First-principles data

L10 FePt (space group P4/mmm), at 2 GPa
functional: PBEsol
volume per atom: 13 A^3/atom
experimental value: FePt (P4/mmm) at ambient pressure: volume 13.70 Å³/atom (diffraction)

tetragonal Fe5PtNi2 (space group I4/mmm)
functional: r2SCAN
volume per atom: 12 A^3/atom

monoclinic ordered In0.25Al0.5Ga0.25P0.75Sb0.25 (space group Pm)
functional: r2SCAN
volume per atom: 24 A^3/atom

tetragonal GdSH (space group P4/nmm)
functional: BEEF-vdW
volume per atom: 16 A^3/atom